{"compound": "UCd2P2O10", "space_group": "C2/m", "method": "PET-OMat-S (machine-learned potential)", "lowest optical phonon frequency at Γ (imaginary shown as negative) [cm^-1]": 53.61}
{"compound": "Ga2AgCuV4", "space_group": "#6", "method": "DFT-r2SCAN", "average DOS within approximately ±0.2 eV of the Fermi level [states/eV per atom]": 0.575}
{"compound": "MgZr2Mo", "space_group": "P4/mmm", "method": "PBEsol+SOC", "average DOS within approximately ±0.2 eV of the Fermi level [states/eV per atom]": 0.976, "average electron speed at the Fermi level [10⁵ m/s]": 3.140}
{"compound": "Ba2Au3In4Ga", "space_group": "P-4m2", "method": "DFT-r2SCAN", "formation energy per atom [eV atom⁻¹]": -0.61}
{"compound": "AuCuBa4Sb2", "space_group": "#123", "method": "DFT-PBEsol", "volume [Å^3/atom]": 33.5}
{"compound": "HgCu2GeTe4", "space_group": "#39", "method": "MS-PBEl", "average DOS within approximately ±0.4 eV of the Fermi level [states/eV per atom]": 0.312}
{"compound": "TaW3Si8", "space_group": "#65", "method": "DFT-PBEsol", "average DOS within approximately ±0.4 eV of the Fermi level [states/eV per atom]": 0.207}
{"compound": "CsCl-type InTe", "method": "DFT-r2SCAN", "lattice parameter along the a axis [angstrom]": 3.862, "crystal density [g/cm3]": 6.990, "average nearest-neighbor distance [angstrom]": 3.344, "shortest Te–neighbor distance in the first coordination shell [angstrom]": 3.344, "longest center-to-vertex distance in the Te coordination polyhedron [angstrom]": 3.344, "experiment": "InTe (I4/mcm): density = 6.29 g/cm³ (298 K)"}
{"compound": "YHfIr2", "space_group": "P4/mmm", "method": "SOGGA", "average DOS within approximately ±0.2 eV of the Fermi level [states/eV per atom]": 0.660, "average electron speed at the Fermi level [10⁵ m/s]": 4.027, "Voigt–Reuss–Hill shear modulus [GPa]": 60.20, "Hill-averaged Young's modulus [GPa]": 162.1, "C11 [GPa]": 235.0, "C12 [GPa]": 131.9}
{"compound": "LiBC", "space_group": "#194", "method": "DFT-PBEsol", "remark": "without LO-TO splitting", "highest-frequency Γ mode without LO–TO splitting [cm^-1]": 1181, "experiment": "highest zone-centre phonon = 1174 cm⁻¹ (hexagonal layered, powder, 300 K, infrared reflectivity with oscillator fit)"}
{"compound": "Ge3Si2C", "space_group": "P3m1", "method": "SevenNet-0 (machine-learned potential)", "remark": "doubtful: it relaxed to a cell whose proportions differ from the given one's by over 8%", "Voigt–Reuss–Hill shear modulus [GPa]": 26.24, "Hill-averaged Young's modulus [GPa]": 71.64, "C11 [GPa]": 107.7, "C12 [GPa]": 58.18, "C13 [GPa]": 85.48, "C33 [GPa]": 175.6}
{"compound": "SrBa3Ge2O8", "space_group": "#38", "method": "MACE-MPA-0 (machine-learned potential)", "bulk modulus K [GPa]": 92}
{"compound": "InAuNi4", "space_group": "#12", "method": "BEEF-vdW", "average DOS within approximately ±0.2 eV of the Fermi level [states/eV per atom]": 1.364}
{"compound": "CdPbSe2", "space_group": "#59", "method": "rev-vdW-DF2", "remark": "without LO-TO splitting", "highest-frequency Γ mode without LO–TO splitting [cm^-1]": 195}
{"compound": "Hg2NCl", "space_group": "P63/mmc", "method": "DFT-PBEsol", "one-third of the trace of the high-frequency dielectric tensor": 4.624, "long-wavelength refractive index n∞ averaged over polarisation directions": 2.150}
{"compound": "TaAl2C2", "space_group": "#12", "system": "ordered C2/m structure", "method": "SCAN", "remark": "doubtful: it includes the strain energy of another functional's geometry", "formation energy per atom [eV atom⁻¹]": -0.01}
{"compound": "NbHf3CN3", "space_group": "#38", "system": "-1.5% equibiaxial strain in (001), other strain components zero", "method": "vdW-DF-cx", "average DOS within approximately ±0.2 eV of the Fermi level [states/eV per atom]": 0.285}
{"compound": "MnCo2Al", "space_group": "Fm-3m", "system": "+1.5% biaxial strain in the (001) plane, other dimensions held", "method": "DFT-PBEsol", "average DOS within approximately ±0.2 eV of the Fermi level [states/eV per atom]": 0.566, "average electron speed at the Fermi level [10⁵ m/s]": 1.515, "spin polarization near the Fermi level [%]": 77.32, "maximum site-projected spin moment [Bohr magnetons]": 2.652, "magnetocrystalline anisotropy per atom (positive favours an easy axis over an easy plane) [meV per atom]": -0.014, "magneto-crystalline anisotropy energy (MAE) per volume (positive values favour an easy axis) [MJ/m³]": -0.193}
{"compound": "Cu3Ni2Zr", "space_group": "#191", "method": "DFT-PBEsol", "theoretical bandgap [eV]": 0.00}
{"compound": "Ta3ZrC4", "space_group": "#12", "system": "ε_[100] = -0.8%, uniaxial", "method": "DFT-r2SCAN", "volume [Å^3/atom]": 11.5}
{"compound": "PdMo3", "space_group": "#223", "system": "constrained to the Nb3Pd lattice", "method": "HISS", "average DOS within approximately ±0.2 eV of the Fermi level [states/eV per atom]": 0.840}
{"compound": "Au4W", "space_group": "#87", "system": "ε_[100] = -2%, uniaxial", "method": "EAM (force field)", "volume [Å^3/atom]": 17.3}
{"compound": "GeN", "space_group": "Pnnm", "method": "DFT-PBEsol", "Voigt–Reuss–Hill shear modulus [GPa]": 56.78, "Hill-averaged Young's modulus [GPa]": 135.1, "Poisson's ratio νH in the Hill approximation": 0.190, "polycrystalline P-wave velocity [km s⁻¹]": 5.494, "isotropic aggregate VS [km s⁻¹]": 3.400}
{"compound": "HfNi3", "space_group": "Pmmn", "method": "DFT-HSE06", "bulk modulus K [GPa]": 190}